Calculated properties

CClP in I4mm, no. 107 by MACE-MPA-0+D3(BJ) (machine-learned potential) → formation energy 0.79 eV/atom
WCo3Si5 in I-4m2, no. 119, +0.8% (001) biaxial strain by HISS+SOC → D(E) averaged from about 0.2 eV below to about 0.2 eV above E_F 0.202 states/eV per atom
Cd6S2SeTe3 in P3m1, no. 156, [0001] axis strained by +2%, remaining dimensions unchanged by Stillinger-Weber (force field) → strain energy E_s 3.315 meV atom⁻¹, stress along the uniaxial loading direction (positive for tension) 1.774 GPa
CaIn2SiO6 in Cc, no. 9 by r2SCAN → electron effective mass m* 0.37 m₀
CaSc2O4 in Pnma, at 20 GPa by r2SCAN → mean atomic volume 10.6 Å^3/atom; vs measured: CaSc2O4 (Pnma) at ambient pressure: volume = 12.20 Å³/atom (diffraction)
V5Ir4Pd in P4/mmm, no. 123 by r2SCAN → mass density 13.63 g/cm³, mean nearest-neighbour (NN) spacing 2.655 Å, length of lattice vector a 2.731 Å, length of lattice vector c 18.46 Å, average V-site bond length (12 nearest neighbors) 2.692 Å
Fe3Co4Pd3 in P3m1, no. 156 by EAM (force field) → polycrystalline shear modulus in the Voigt-Reuss-Hill approximation 49.49 GPa, Hill-averaged Young's modulus 134.0 GPa, stiffness matrix element C11 232.1 GPa, stiffness matrix element C12 142.6 GPa, stiffness matrix element C13 97.76 GPa, stiffness matrix element C33 238.5 GPa
C3H12TlN in R3m, no. 160, at a pressure of 3 GPa by LDA (remark: doubtful) → electron effective mass m* 2.59 m₀
HfSnS4 in C2/m, no. 12 by r2SCAN+D3(BJ) → formation energy -1.18 eV/atom
Pd7Al3 in C2/m, no. 12, (010) plane strained biaxially by -2.4%, remaining dimensions unchanged by HSE06 → D(E) averaged from about 0.2 eV below to about 0.2 eV above E_F 0.223 states/eV per atom, strain energy E_s 20.28 meV atom⁻¹, average in-plane stress (σ_xx + σ_yy)/2 (tensile > 0) -9.938 GPa
KZrCl3 in P63/mmc, no. 194 by PET-OMat-S (machine-learned potential) (remark: without LO-TO splitting) → maximum zone-center phonon frequency (no LO-TO splitting) 264 1/cm
Ga3SbAs2 in I-4m2, no. 119 by WC → mean atomic volume 24.8 Å^3/atom
TaNb2P3 in Immm, at 3 GPa by r2SCAN → mean atomic volume 16.0 Å^3/atom
V3Co in P63/mmc, no. 194 by r2SCAN → D(E) averaged from about 0.2 eV below to about 0.2 eV above E_F 1.243 states/eV per atom
FeCo3Pt in P21/m, no. 11, -1.5% (001) biaxial strain by HISS → calculated VBM–CBM gap 0.00 eV
L21 TaCo2Al, -2% (110) biaxial strain by PBEsol → orbital magnetic moment μ_L of the most magnetic species 0.050 Bohr magnetons, average in-plane stress (σ_xx + σ_yy)/2 (tensile > 0) -8.917 GPa
TaIr3Al2 in P63/mmc by r2SCAN+rVV10+SOC → mean atomic volume 14.8 Å^3/atom
MgCd2ZnTe4 in R3m, no. 160, -2.25% (0001) biaxial strain by r2SCAN → calculated direct gap E_g,dir 1.349 eV
Pb6SSeTe4 in Cm, no. 8 by MACE-MPA-0 (machine-learned potential) → softest optical mode frequency at q = 0 (negative if unstable) 17.04 1/cm
CO2 in P42/mnm, no. 136, initially P42/mnm by LDA → bulk modulus K 15 GPa; vs measured: CO2 (I, Pa-3): bulk modulus = 6.1 GPa
HgZn4SSe4 in I-4m2, no. 119 by r2SCAN → electron effective mass m* 0.11 m₀
Mg4Pt2PdZn in R-3m, no. 166 by r2SCAN → calculated VBM–CBM gap 0.00 eV
LiSr2AuO4 in P4/mmm, no. 123, -1% (001) biaxial strain by WC → hole effective mass m_h* harmonically averaged over directions 1.272 m₀
Pb2GeO4 in I4/mmm by PBEsol → formation energy -1.32 eV/atom